Simulation summary

At the PBEsol level, Al2GeSe (space group I-42d, tetragonal) ((001) in-plane biaxial strain of -2.4%) shows a hole mass (harmonic mean over directions) of 0.440 m_e, an energy relative to the unstrained cell of 8.276 meV/atom and a mean in-plane stress, positive in tension of -2.333 GPa. According to r2SCAN, Co2Pt2Cu3 (space group I4mm, tetragonal) has a largest spin moment on one atom of 2.179 μB. Measurements on C10H10Cl2HgN6O2 (P-1) find a volume of 11.54 Å³/atom (298 K, diffraction). According to PET-OMAD-S+D3(BJ) (machine-learned potential), C10H10Cl2HgN6O2 (space group P-1, triclinic) has a volume of 10.5 Å³ per atom. According to r2SCAN+D3(BJ), Cu3VO4 (space group P-3m1, trigonal) (at the lattice parameters of Cu3PO4) (remark: doubtful) has a hole mass (harmonic mean over directions) of 2.042 m_e. At the HSE06 level, W8Pt (space group I4/mmm, tetragonal) shows an energy of formation of 0.13 eV per atom. According to HSE06, ordered Sc0.5In2.5BN4 (space group P3m1, trigonal) has a mean electron mass of 0.18 electron masses. According to HSE06, Ba5Ga5Sn (space group P-6m2, hexagonal) ((0001) in-plane biaxial strain of +2.4%) has a volume of 32.1 Å³ per atom. At the PET-OMAD-S (machine-learned potential) level, A15 Ti3Pt (applied [110]–[001] shear of +1.5%) shows an energy relative to the unstrained cell of 0.844 meV/atom and a shear stress of 1.155 GPa.